When Pd3NiSn2Sb6 (space group R-3) (on the lattice of Pd3AuSn2Sb6) is calculated with BEEF-vdW, the computed electronic band gap is 0.00 eV.
When Y2PdSi (space group P21/m) is calculated with r²SCAN, the computed electronic band gap is 0.00 eV.
When Sn$_{4}$Mn$_{4}$YGd$_{2}$ (space group Immm, orthorhombic) is calculated with HSE (remark: not the ground state), the magnetization M is 2.78 Bohr magnetons per atom.
When C6H4BCl3N2Se (space group C2/m) (at 1.5 GPa) is calculated with r²SCAN+rVV10, the volume is 12.8 Å³/atom. Experimentally, C6H4BCl3N2Se (C2/m) at ambient pressure has a volume of 14.43 Å³/atom (296 K, diffraction).
When Ce$_{2}$O$_{2}$Cl$_{5}$ (space group Cmmm, orthorhombic) is calculated with HSE, the electronic density of states near the Fermi level (within about 0.2 eV) is 0.406 states/eV per atom.
We ran GGA-PBEsol on Nb$_{2}$Ta$_{5}$ (space group I4/mmm, tetragonal) and found that its volume is 17.6 Å³/atom.
When HfTiFe4 (space group P-3m1) is calculated with GGA-PBEsol, the E$_{f}$ is -0.34 eV per atom.
When ordered TaMn$_{2}$Ge$_{0.5}$Si$_{0.5}$ (space group P4/mmm, tetragonal) is calculated with PBEsol+SOC, the electronic density of states near the Fermi level (within about 0.2 eV) is 0.981 states/eV per atom, the maximum local spin moment is 0.228 Bohr magnetons and the largest orbital moment magnitude on any atom is 0.026 Bohr magnetons.
When Al$_{2}$Ti$_{6}$O (space group P$\bar{3}$m1, trigonal) is calculated with GGA-PBEsol, the volume is 14.7 Å³/atom.
When Ba$_{4}$Si$_{3}$O$_{10}$ (space group I4/mmm, tetragonal) is calculated with SevenNet-0 (machine-learned potential) (remark: without LO-TO splitting), the highest Γ-point phonon frequency is 653 cm⁻¹.
When La$_{2}$AsSe (space group C2/c, monoclinic) is calculated with HSE, the electronic density of states near the Fermi level (within about 0.4 eV) is 0.335 states/eV per atom.
We ran r²SCAN on copper cadmium tin selenide (Cu$_{2}$CdSnSe$_{4}$) (space group Amm2, orthorhombic) and found that its electronic density of states near the Fermi level (within about 0.4 eV) is 0.288 states/eV per atom and its relative energy E$_{rel}$ (reference: I$\bar{4}$2m ordering) is 51.53 meV/atom.
We ran rSCAN on ordered Hf$_{1.5}$Zr$_{0.5}$Sb$_{2}$O (space group Amm2, orthorhombic) and found that its electronic density of states near the Fermi level (within about 0.2 eV) is 0.143 states/eV per atom.
When VPtAl (space group P63/mmc) (on the lattice of MnPtAl) is calculated with MACE-MPA-0 (machine-learned potential), the VRH shear modulus G is 36.31 GPa, the E$_{Hill}$ is 100.0 GPa, the c$_{11}$ is 271.6 GPa, the c$_{12}$ is 161.4 GPa, the c$_{13}$ is 77.71 GPa and the c$_{33}$ is 150.0 GPa.
We ran GGA-PBEsol on Ni$_{5}$Pt$_{3}$ (space group R3m, rhombohedral) (FM spin arrangement) and found that its volume is 12.5 Å³/atom.
We ran DFT-LDA on 1T-niobium ditelluride (space group P$\bar{3}$m1, trigonal) and found that its electronic density of states near the Fermi level (within about 0.2 eV) is 0.639 states/eV per atom and its mean Fermi velocity ⟨v$_{F}$⟩ is 4.630 10⁵ m/s.